First-principles data

Within MACE-MPA-0 (machine-learned potential), TiAl2Ru3 (No. 123) (remark: without LO-TO splitting) is found to have a highest-frequency Γ mode without LO–TO splitting of 319 cm-1. Within PET-OMAD-S (machine-learned potential), WC-type MoP (-0.5% uniaxial strain along [11-20]) (remark: without LO-TO splitting) is found to have a highest-frequency Γ mode without LO–TO splitting of 402 cm-1. Measurements on unstrained MoP (P-6m2) find a highest zone-centre phonon of 409 cm⁻¹ (single crystal, Raman at room temperature). Within rSCAN, BeZnS2 (No. 156) (remark: without LO-TO splitting) is found to have a highest-frequency Γ mode without LO–TO splitting of 563 cm-1. RuTaAl2 (No. 139) was studied in DFT (PBEsol) (remark: without LO-TO splitting), where its highest-frequency Γ mode without LO–TO splitting equals 337 cm-1. AuGa2 (Fm-3m) (+1.2% uniaxial strain along [001]) was studied in CHGNet 0.3.0 (machine-learned potential) (remark: without LO-TO splitting), where its highest-frequency Γ mode without LO–TO splitting equals 92 cm-1. B1 LaP (at 8 GPa) was studied in DFT (LDA) (remark: without LO-TO splitting), where its highest-frequency Γ mode without LO–TO splitting equals 211 cm-1. Within DFT (PBEsol), ordered Ga0.25Al0.75N (No. 115) (+3% uniaxial strain along [001]) (remark: without LO-TO splitting) is found to have a highest-frequency Γ mode without LO–TO splitting of 818 cm-1. Within rev-vdW-DF2, AuCu3-type ScPd3 (remark: without LO-TO splitting) is found to have a highest-frequency Γ mode without LO–TO splitting of 213 cm-1. Within DFT (PBEsol), Cs2GeH6 (No. 225) (remark: without LO-TO splitting) is found to have a highest-frequency Γ mode without LO–TO splitting of 1627 cm-1. Within DFT (PBEsol), GaBPSb (No. 156) (at 1.5 GPa) (remark: without LO-TO splitting) is found to have a highest-frequency Γ mode without LO–TO splitting of 680 cm-1. MoTiN2 (P-6m2) was studied in DFT (r2SCAN) (remark: without LO-TO splitting), where its highest-frequency Γ mode without LO–TO splitting equals 572 cm-1. Within DFT (PBEsol), AlB2-type TiB2 (P6/mmm) (remark: without LO-TO splitting) is found to have a highest-frequency Γ mode without LO–TO splitting of 902 cm-1. Within DFT (PBE), delafossite CuInO2 (at 6 GPa) (remark: without LO-TO splitting) is found to have a highest-frequency Γ mode without LO–TO splitting of 665 cm-1. Experiment gives CuInO2 (3-layer polytype, R-3m) at ambient pressure a highest zone-centre phonon of 678 cm⁻¹ (powder, Raman). cubic Ca3PCl3 (+3% biaxial strain in the (001) plane) was studied in DFT (PBEsol) (remark: without LO-TO splitting), where its highest-frequency Γ mode without LO–TO splitting equals 294 cm-1. Within DFT (PBEsol), RuB2 (No. 70) (remark: without LO-TO splitting) is found to have a highest-frequency Γ mode without LO–TO splitting of 692 cm-1. LaPb3 (No. 221) (at 2 GPa) was studied in PET-OMAD-S (machine-learned potential) (remark: without LO-TO splitting), where its highest-frequency Γ mode without LO–TO splitting equals 113 cm-1. Within DFT (PBEsol), CsCl-type CuSc (remark: without LO-TO splitting) is found to have a highest-frequency Γ mode without LO–TO splitting of 196 cm-1. Within DFT (PBEsol), MgO (No. 225) (+2.4% biaxial strain in the (001) plane) (remark: without LO-TO splitting) is found to have a highest-frequency Γ mode without LO–TO splitting of 438 cm-1. In experiments on unstrained MgO (rocksalt, Fm-3m), the highest zone-centre phonon is 396 cm⁻¹ (single crystal, 300 K, infrared spectroscopic ellipsometry). Within DFT (PBEsol), BaTe3 (P-421m) (remark: without LO-TO splitting) is found to have a highest-frequency Γ mode without LO–TO splitting of 145 cm-1. Within DFT (PBEsol), rock-salt ScAs (-2.4% biaxial strain in the (001) plane) (remark: without LO-TO splitting) is found to have a highest-frequency Γ mode without LO–TO splitting of 285 cm-1. TiTaRu2 (No. 123) was studied in MACE-MPA-0 (machine-learned potential) (remark: without LO-TO splitting), where its highest-frequency Γ mode without LO–TO splitting equals 269 cm-1. zinc-blende GaAs (No. 216) was studied in DFT (PBEsol) (remark: without LO-TO splitting), where its highest-frequency Γ mode without LO–TO splitting equals 268 cm-1. When it is measured, the highest zone-centre phonon is 269 cm⁻¹ (far-infrared ellipsometry). Within DFT (PBEsol), β-SrCN2 (+0.8% biaxial strain in the (0001) plane) (remark: without LO-TO splitting) is found to have a highest-frequency Γ mode without LO–TO splitting of 2039 cm-1. hcp Ag (No. 194) was studied in DFT (PBE) (remark: without LO-TO splitting), where its highest-frequency Γ mode without LO–TO splitting equals 173 cm-1. Within DFT (r2SCAN), NbCo2Al (No. 123) (remark: without LO-TO splitting) is found to have a highest-frequency Γ mode without LO–TO splitting of 359 cm-1. α-LiAlO2 (R-3m) (-3% uniaxial strain along [0001]) was studied in DFT (PBEsol) (remark: without LO-TO splitting), where its highest-frequency Γ mode without LO–TO splitting equals 718 cm-1. TiCl2 (No. 225) was studied in DFT (PBEsol) (remark: without LO-TO splitting), where its highest-frequency Γ mode without LO–TO splitting equals 256 cm-1. TaMoCAs (P3m1) was studied in DFT (PBEsol) (remark: without LO-TO splitting), where its highest-frequency Γ mode without LO–TO splitting equals 558 cm-1. Within DFT (LDA), B20 ReSi (remark: without LO-TO splitting) is found to have a highest-frequency Γ mode without LO–TO splitting of 454 cm-1. Tl (No. 194) was studied in DFT (PBEsol) (remark: without LO-TO splitting), where its highest-frequency Γ mode without LO–TO splitting equals 88 cm-1. BGa2AlN4 (No. 111) was studied in DFT (PBEsol) (remark: without LO-TO splitting), where its highest-frequency Γ mode without LO–TO splitting equals 752 cm-1. AlB2N2P (No. 119) was studied in SevenNet-0 (machine-learned potential) (remark: doubtful: it relaxed to a cell whose proportions differ from the given one's by over 8%; without LO-TO splitting), where its highest-frequency Γ mode without LO–TO splitting equals 803 cm-1.